First-principles data

Rh3Ga2Al (P4/mmm), on the lattice of Co3Ga2Al; BEEF-vdW (remark: without LO-TO splitting); ω_max(Γ) 431 cm⁻¹
ZrRuTe (F-43m); PBEsol; hole effective mass m_h* harmonically averaged over directions 0.726 m₀; modulus of rigidity (Hill average) 67.20 GPa; Young's modulus (Voigt–Reuss–Hill average) 176.4 GPa; elastic modulus C11 251.3 GPa; elastic modulus C12 109.3 GPa
Be2Zn3CdSeS3Te2 (P1, no. 1); HSE06; V/N 22 A^3/atom
RuPtP (F-43m, no. 216); r2SCAN; dimensionless electron–phonon coupling λ_el-ph 0.225; electronic mean free path at T = 300 K 20.34 nm
L12 Ni3Sn (Pm-3m); HSE12; calculated band-gap energy 0.0 eV; vs observed: Ni3Sn (P63/mmc): band gap = 0 eV (a metal, no gap)
RbSbTe2 (R-3m, no. 166); HSE06 (remark: doubtful); hole effective mass m_h* harmonically averaged over directions 0.879 m₀
Sn2Cd2SeTe3 (R3m, no. 160); r2SCAN+rVV10; calculated band-gap energy 0.0 eV
TaCuGe (P63/mmc, no. 194); PET-OMat-S (machine-learned potential); K_0 157 GPa
Ga2Al4P3As3 (P-4m2, no. 115); LDA; V/N 21 A^3/atom
Fr2TlIn3Cl6 (Amm2, no. 38); TASK; hole effective mass m_h* harmonically averaged over directions 0.887 m₀
ScZrCu4Ga2 (P-6m2); LDA; calculated band-gap energy 0.0 eV
Ta3WCo2 (Fmm2); PET-OMat-S (machine-learned potential); softest optical mode frequency at q = 0 (negative if unstable) 91.80 cm⁻¹
TaNbAs2 (Pc, no. 7); r2SCAN; modulus of rigidity (Hill average) 100.4 GPa; Young's modulus (Voigt–Reuss–Hill average) 254.1 GPa; largest normal-mode wavenumber at the simulation cell's Brillouin-zone center 285.2 cm⁻¹; mixing energy relative to NbAs and TaAs in the I41md structure -2.168 meV atom⁻¹; Voigt-Reuss-Hill Poisson ratio ν_VRH 0.265; longitudinal acoustic velocity (polycrystalline average) 5.587 km/s
Pb5S3Se2 (Immm, no. 71); PBEsol; softest optical mode frequency at q = 0 (negative if unstable) 32.26 cm⁻¹
RbKPdH2 (I4mm, no. 107); PET-OMAD-S (machine-learned potential); elastic modulus C44 4.99 GPa; Voigt-Reuss-Hill Poisson ratio ν_VRH 0.298; longitudinal acoustic velocity (polycrystalline average) 2.696 km/s; polycrystalline transverse sound velocity 1.446 km/s; elastic-constant Debye temperature T_D 172.5 K
MgSrNF (R3m, no. 160); r2SCAN; V/N 18 A^3/atom